Within DFT-r2SCAN, Ba2SrSi3O9 (C2/c) is found to have an enthalpy of formation of -3.24 eV atom⁻¹.

LuRhAl (Pnma) was studied in DFT-r2SCAN, where its crystal density equals 9.30 g/cc, its decomposition energy ΔEd (compound minus competing phases) equals -40 meV atom⁻¹, its atomization energy per atom equals 5.44 eV atom⁻¹ and its density of states at the Fermi level equals 0.49 per eV per atom.

Within DFT-PBE, CsBaBe4As4 (P4/mmm) is found to have an enthalpy of formation of -0.46 eV atom⁻¹.

Within r2SCAN+rVV10, tetragonal BiOBr (P4/nmm) is found to have a crystal density of 8.08 g/cc, a decomposition energy ΔEd (compound minus competing phases) of -90 meV atom⁻¹ and an atomization energy per atom of 3.59 eV atom⁻¹. Experiment gives BiOBr (P4/nmm) a density of 8.082 g/cm³ (tetragonal, 288 K).

Within DFT-r2SCAN, NaGa(CO3)2 (R-3) is found to have a mean atomic volume of 10.1 A^3/atom.

NbMo2B6 (P6/mmm) was studied in DFT-r2SCAN, where its bulk elastic modulus equals 305 GPa.

Within DFT-r2SCAN, CsCu3Se3 (Pm-3n) is found to have a crystal density of 5.85 g/cc, a decomposition energy ΔEd (compound minus competing phases) of -25 meV atom⁻¹, an atomization energy per atom of 3.40 eV atom⁻¹ and a density of states at the Fermi level of 0.66 per eV per atom.

Ta3Co2Si2B (Cmcm) was studied in DFT-PBE, where its crystal density equals 11.59 g/cc, its decomposition energy ΔEd (compound minus competing phases) equals 171 meV atom⁻¹, its atomization energy per atom equals 6.80 eV atom⁻¹ and its density of states at the Fermi level equals 0.40 per eV per atom.

MoTe2 (R-3m) was studied in r2SCAN+rVV10, where its mean atomic volume equals 26.0 A^3/atom. As measured, MoTe2 (P63/mmc) has a volume of 24.96 Å³/atom (diffraction).

W2Mo2ReC5 (P-6m2) was studied in DFT-PBE, where its enthalpy of formation equals -0.08 eV atom⁻¹.

K2CaSnO4 (I-4) was studied in DFT-r2SCAN, where its net spin moment equals 0.00 μB per atom.

Within r2SCAN+U, CuCrF6 (P2/c) is found to have an enthalpy of formation of -2.37 eV atom⁻¹.

CuNCl (Pbam) was studied in r2SCAN+rVV10, where its crystal density equals 2.90 g/cc and its atomization energy per atom equals 3.75 eV atom⁻¹.

Within r2SCANh, CsNaMoO4 (Pc) is found to have an enthalpy of formation of -2.21 eV atom⁻¹.

B2O3 (C2) was studied in DFT-r2SCAN, where its crystal density equals 0.98 g/cc, its decomposition energy ΔEd (compound minus competing phases) equals 38 meV atom⁻¹ and its atomization energy per atom equals 6.69 eV atom⁻¹. In the lab, B2O3 (amorphous) shows a density of 1.85 g/cm³ (glass). In the lab, B2O3 (phase not stated) shows a cohesive energy of 3145.7 kJ/mol (298 K, standard enthalpy of atomisation).

BaAlSi (P-6m2) was studied in DFT-r2SCAN, where its enthalpy of formation equals -0.47 eV atom⁻¹.